DFT results

Calculations on Al4As2InP3 (R3m) with r2SCAN meta-GGA yield a lowest zone-centre optic mode frequency (negative when imaginary) of 50.59 1/cm. Calculations on Sb2TeY3 (P-3m1) with HSE06 hybrid DFT yield a lowest zone-centre optic mode frequency (negative when imaginary) of 80.66 1/cm. Calculations on Si (silicon) (Ia-3) (at a pressure of 4 GPa) with SG4 yield a lowest zone-centre optic mode frequency (negative when imaginary) of 117.7 1/cm. Calculations on Ag2BaSn2 (I4/mmm) with HSE06 hybrid DFT yield a lowest zone-centre optic mode frequency (negative when imaginary) of 26.26 1/cm. Calculations on SiTeY2 (P4/mmm) with DFT-LDA yield a lowest zone-centre optic mode frequency (negative when imaginary) of 69.99 1/cm. Calculations on Se2Te (R-3m) (uniaxial strain ∥ [1-100]: +1.5%) with r²SCAN+D3(BJ) yield a lowest zone-centre optic mode frequency (negative when imaginary) of 69.95 1/cm. With rev-vdW-DF2, we obtain for BN (boron nitride) (P-6m2) (at a pressure of 1.5 GPa) a lowest zone-centre optic mode frequency (negative when imaginary) of 60.75 1/cm. With r2SCAN meta-GGA, we obtain for cubic calcium fluoride (uniaxial strain ∥ [110]: +2%, transverse dimensions constant) a lowest zone-centre optic mode frequency (negative when imaginary) of 238.5 1/cm, an average ε∞ of 2.179 and a polarization-averaged long-wavelength refractive index of 1.476. In experiments on unstrained CaF2 (fluorite, Fm-3m), the electronic permittivity is 2.05 (300 K, FT-IR reflectivity and transmittance with Lorentz fit) and the refractive index is 1.43 (at 1000 nm). With r2SCAN meta-GGA, we obtain for PdCu2 (C2/m) (-1.2% uniaxial strain along [100]) a lowest zone-centre optic mode frequency (negative when imaginary) of 106.1 1/cm. With r²SCAN+D3(BJ)-ATM, we obtain for CaIInO2 (C2/m) a lowest zone-centre optic mode frequency (negative when imaginary) of 48.11 1/cm, an average ε∞ of 4.041 and a polarization-averaged long-wavelength refractive index of 2.010. Calculations on Hg3Pb4S6Se (R3m) (at a pressure of 1 GPa) with DFT (PBEsol) yield a lowest zone-centre optic mode frequency (negative when imaginary) of -27.61 1/cm. With DFT (PBEsol), we obtain for A15 Mo3Sn (Pm-3n) (-3% biaxial strain in the (001) plane) a lowest zone-centre optic mode frequency (negative when imaginary) of 102.8 1/cm. Calculations on Ba2Pt3 (R-3m) with HSE06 hybrid DFT yield a lowest zone-centre optic mode frequency (negative when imaginary) of 42.69 1/cm. Calculations on P2PtSr (P2/m) (with the lattice vectors of SrPtAs2) with PET-OMAD-S (machine-learned potential) yield a lowest zone-centre optic mode frequency (negative when imaginary) of 69.17 1/cm. Calculations on FeInMn2 (F-43m) with PET-OMat-S (machine-learned potential) (remark: not the ground state) yield a lowest zone-centre optic mode frequency (negative when imaginary) of 168.8 1/cm. With SevenNet-0 (machine-learned potential), we obtain for AlAu4Sc (F-43m) a lowest zone-centre optic mode frequency (negative when imaginary) of -76.51 1/cm.